Calculated properties

trigonal YAl3B2N6 (P3m1) was studied in r2SCAN meta-GGA (remark: doubtful: it includes the strain energy of another functional's geometry), where its heat of formation equals -1.0 eV/atom.
Within PET-OMAD-S (machine-learned potential), trigonal NbMoN2 (P-3m1) is found to have a heat of formation of -0.8 eV/atom.
Within optB88-vdW, monoclinic W4SSe6Te (Cm) (remark: doubtful: it includes the strain energy of another functional's geometry) is found to have a heat of formation of -0.5 eV/atom.
Within SevenNet-0 (machine-learned potential), trigonal Ni4Ag5Sn3 (P3m1) is found to have a heat of formation of 0.0 eV/atom.
trigonal NbSi5C3Ge3 (P3m1) was studied in rev-vdW-DF2, where its heat of formation equals 0.1 eV/atom.
Within DFT (PBEsol), hexagonal YIn3Si2 (P6/mmm) is found to have a heat of formation of 0.1 eV/atom.
monoclinic HfZr2Ti3N6 (Cm) was studied in DFT (PBEsol), where its heat of formation equals -1.9 eV/atom.
hexagonal Pb3GaPO7 (P63mc) was studied in DFT (PBEsol) (remark: doubtful: it includes the strain energy of another functional's geometry), where its heat of formation equals -1.5 eV/atom.
monoclinic IrPd2NiSi4 (Pm) was studied in MACE-MPA-0 (machine-learned potential), where its heat of formation equals -0.6 eV/atom.
Within DFT-LDA, trigonal Zn2Cd4Se3Te3 (P3m1) is found to have a heat of formation of -0.3 eV/atom.
monoclinic BeZn3Te4 (Cc) was studied in DFT-LDA (remark: doubtful: it includes the strain energy of another functional's geometry), where its heat of formation equals -0.3 eV/atom.
monoclinic In7AlP6Sb2 (Pm) was studied in r²SCAN+D3(BJ) (remark: doubtful: it includes the strain energy of another functional's geometry), where its heat of formation equals -0.3 eV/atom.
Within PET-OMat-S (machine-learned potential), trigonal AlBNP (P3m1) (remark: doubtful: it includes the strain energy of another functional's geometry) is found to have a heat of formation of -0.1 eV/atom.
Within PW91, rhombohedral Li2NbAsO6 (R3) (remark: doubtful: it includes the strain energy of another functional's geometry) is found to have a heat of formation of -2.0 eV/atom.
Within DFT-LDA, trigonal SnGe2Te3 (P3m1) is found to have a heat of formation of -0.1 eV/atom.
orthorhombic barium hydride (Pnma) was studied in DFT (PBE) (remark: doubtful: it includes the strain energy of another functional's geometry), where its heat of formation equals -0.5 eV/atom. When BaH2 (Pnma) is measured, the formation enthalpy is -171.5 kJ/mol (orthorhombic, 298 K).
TiZrO4 (P4/mmm) was studied in DFT (PBEsol), where its heat of formation equals -3.2 eV/atom. As measured, TiZrO4 (Pbcn) has a formation enthalpy of -2024.1 kJ/mol (298 K).
tetragonal Ni4ZnAl3 (P4/mmm) was studied in PET-OMat-S (machine-learned potential), where its heat of formation equals -0.6 eV/atom.
monoclinic MgZn7S8 (Pm) was studied in DFT (PBE) (remark: doubtful: it includes the strain energy of another functional's geometry), where its heat of formation equals -0.9 eV/atom.
tetragonal MnPd6Ni5 (P4/mmm) was studied in PET-OMat-S (machine-learned potential), where its heat of formation equals 0.0 eV/atom.
Within DFT (PBE), a 2D sheet of GeBiSbTe4 is found to have a heat of formation of -0.1 eV/atom.
HgZnS2 (P3m1) was studied in DFT (PBEsol), where its heat of formation equals -0.5 eV/atom.
tetragonal PbTiO2Se (P4/mmm) was studied in DFT (PBEsol), where its heat of formation equals -1.6 eV/atom.
Within DFT (PBE), cubic barium zirconate (Pm-3m) (started as Pm-3m) is found to have a heat of formation of -3.3 eV/atom. Experiment gives BaZrO3 (Pm-3m) a formation enthalpy of -1779 kJ/mol (cubic perovskite, powder, 298.15 K, bomb calorimetry).
Within RPBE, SnMoS4 (P-6m2) (remark: doubtful: it includes the strain energy of another functional's geometry) is found to have a heat of formation of -0.3 eV/atom.
Within PET-OMat-S (machine-learned potential), orthorhombic NbTi3Si4 (Pmmm) is found to have a heat of formation of -0.5 eV/atom.
rocksalt vanadium carbide (Fm-3m) was studied in r2SCAN meta-GGA, where its heat of formation equals -0.6 eV/atom. In experiments on VC (Fm-3m), the formation enthalpy is -100.9 kJ/mol (298 K).
hexagonal CaMgGeSe3 (P-6) was studied in DFT-LDA (remark: doubtful: it includes the strain energy of another functional's geometry), where its heat of formation equals -0.9 eV/atom.
tetragonal BaNbSb2 (I4/mmm) was studied in DFT (PBEsol), where its heat of formation equals -0.6 eV/atom.
Within MS2, TiTaAl2 (Cmmm) is found to have a heat of formation of -0.3 eV/atom.
rhombohedral Zr3Nb3SnSb (R3) was studied in DFT (PBE) (remark: doubtful: it includes the strain energy of another functional's geometry), where its heat of formation equals -0.3 eV/atom.
Within PET-OMat-S (machine-learned potential), AlCu (P4/mmm) is found to have a heat of formation of -0.1 eV/atom. When AlCu (C2/m) is measured, the formation enthalpy is -9.5 kcal/mol (298 K).